Si2Sr (P63/mmc) | r2SCAN+SOC | volume 23.3 Å³/atom; vs measured: Si2Sr (P4132): volume = 23.26 Å³/atom (diffraction)
In3P2As (Imm2) | GFN1-xTB (tight binding) | volume 27.0 Å³/atom
ordered ZrSe0.75S1.25 (Cm) | HSE06+D3(BJ) | formation energy -1.74 eV/atom
Al4AsInSb4 (R3m), keeping the InGa4AsSb4 lattice | r2SCAN | mean distance to the nearest neighbour 2.620 Å | mean distance from the Al site to its 4 nearest neighbours 2.634 Å
HfSe10V4 (P-3m1) | rVV10 | formation energy -0.73 eV/atom
K3LuTe6Y2 (C2/m) | HSE06 | volume 35.4 Å³/atom
As2CdP2Sn2Zn (C2), [001] axis strained uniaxially by +3% | r2SCAN0 | calculated band gap 1.57 eV
Hf2NRu (Immm) | PET-OMat-S (machine-learned potential) | lowest optical phonon at the zone centre (negative if imaginary) -89.44 cm⁻¹
Cd2GeS4 (I-42m) | r2SCAN | formation energy -0.66 eV/atom
Fr2SbIBr4 (I4mm) | DD-r2SCANH | calculated smallest direct gap 4.597 eV
CdNi4Pd2Zn5 (I4/mmm) | PBEsol | bulk modulus 163 GPa
Zr2PtNiGe2 (P-4m2) | LDA | hole mass (harmonic mean over directions) 0.479 m_e
stannite-type CuInMn2Se4 | PBEsol+SOC | largest spin moment on one atom 4.142 μB | largest orbital moment on one atom, in size 0.013 μB
Sr2Zn3O5 (Immm) | r2SCAN | volume 12.9 Å³/atom
Ag3In (P-6m2) | r2SCAN (remark: without LO-TO splitting) | highest zone-center phonon frequency 164 cm-1
Ni5Si (C2/m) | HSE06 (remark: doubtful) | volume 10.9 Å³/atom
PdPtSi2TiZr (I212121) | PET-OMat-S (machine-learned potential) | bulk modulus 144 GPa
ordered Zr0.25Ti0.75Si (Cm) | PET-MAD-S 1.6 (machine-learned potential) | volume 15.6 Å³/atom
Cl2Ti (R3m) | r2SCAN+D3(BJ) | lowest optical phonon at the zone centre (negative if imaginary) 201.1 cm⁻¹
Ti3C2Ge (P63/mmc), +0.8% biaxial strain in the (0001) plane | optB88-vdW | density of states within about 0.4 eV of the Fermi level 0.339 states/eV per atom
CdSnSeTe (R-3m) | PBEsol | bulk modulus 57 GPa
Cu2O (Fm-3m) | HSE06 | density of states within about 0.2 eV of the Fermi level 0.615 states/eV per atom | mean Fermi velocity 1.108 10⁵ m/s
AgO8Se2Tl (C2/m) | r2SCAN | lowest optical phonon at the zone centre (negative if imaginary) 36.77 cm⁻¹
ordered Nb0.5Ta0.5C (P4mm) | optB88-vdW (remark: doubtful: it includes the strain energy of another functional's geometry) | formation energy -0.72 eV/atom
BiO6SbSr2 (R-3), P = 2 GPa | r2SCAN | calculated band gap 2.81 eV
CuIrRuW (Pmmm) | AM05 | density of states within about 0.2 eV of the Fermi level 0.566 states/eV per atom | mean Fermi velocity 3.665 10⁵ m/s
half-Heusler HfPtGe (F-43m) | LDA (remark: without LO-TO splitting) | highest zone-center phonon frequency 187 cm-1
Lu3NbO7 (Cmcm), keeping the La3NbO7 lattice | HSE06 | calculated band gap 4.20 eV; vs measured: unstrained Lu3NbO7 (alloy, Fm-3m): band gap = 3.8 eV (absorption edge in optical transmission)
CNbSe2Ta (C2/m) | MACE-MPA-0 (machine-learned potential) (remark: doubtful: it includes the strain energy of another functional's geometry) | energy of mixing from Nb2CSe2 and Ta2CSe2 in the R-3m structure -4.678 meV/atom
TiZn (Cmmm) | HSE06 (remark: doubtful: it includes the strain energy of another functional's geometry) | formation energy -0.17 eV/atom
B2GaSTi4 (P-6m2) | PBEsol | formation energy -0.81 eV/atom
P2ZnZr6 (P-62m) | MS2 (remark: doubtful: it includes the strain energy of another functional's geometry) | formation energy -0.80 eV/atom